Computed values

Hf4SnS9Te in P3m1 / HSE06+D3(BJ) (remark: doubtful: it includes the strain energy of another functional's geometry) / formation energy per atom: -1.51 eV per atom
NaMnO2 in P2/c, +1.5% uniaxial strain along [001] / AM05 / net magnetic moment μ: 0.00 μB/atom
TiInBr6 in R-3, no. 148 / DFT-r2SCAN / bulk modulus B_0: 25 GPa
BeZn4S3Se2 in I-4m2, no. 119 / DFT-PBEsol / volumetric mass density: 4.498 g/cc / ⟨d_NN⟩: 2.300 Å / lattice parameter a: 3.791 Å / c: 26.96 Å / mean distance d_avg of the 4 nearest atoms from the Be site: 2.253 Å
MnFePt4Ga2 in P4/mmm / DFT-HSE06 / density of states within about 0.2 eV of the Fermi energy: 0.198 states/eV per atom / near-E_F spin polarization: -32.13 % / largest on-site spin moment: 4.254 μB
U4B3C5 in Pmm2, no. 25, under uniaxial strain of +1.2% in the [100] direction / DFT-HSE06 / density of states within about 0.4 eV of the Fermi energy: 0.665 states/eV per atom
monoclinic AlNbO4 in C2/m, no. 12, under uniaxial strain of +0.75% in the [010] direction / PET-MAD-S 1.6+D3(BJ) (machine-learned potential) / strain energy per atom: 0.588 meV atom⁻¹ / uniaxial normal stress (compression negative): 2.095 GPa
PbNb6Se16 in Amm2, no. 38 / DFT-PBEsol / mean atomic volume: 25.4 Å³ per atom
Mg2Cd5S5Se2 in Cm, no. 8 / r2SCANh / calculated E_g: 2.27 eV
USb2 in P4/nmm, no. 129, under uniaxial strain of +1.5% in the [100] direction / vdW-DF-cx+SOC / density of states within about 0.4 eV of the Fermi energy: 1.706 states/eV per atom
α-Al4SiC4 / DFT-HSE06 / calculated E_g (direct): 2.711 eV; vs measured: smallest direct gap = 3.2 eV (hexagonal wurtzite-type Al4SiC4, phase modulated spectroscopic ellipsometry)
wurtzite GeC in P6_3mc, no. 186, -2.25% isotropic strain within the (0001) plane / HSE06@PBE / calculated E_g: 3.06 eV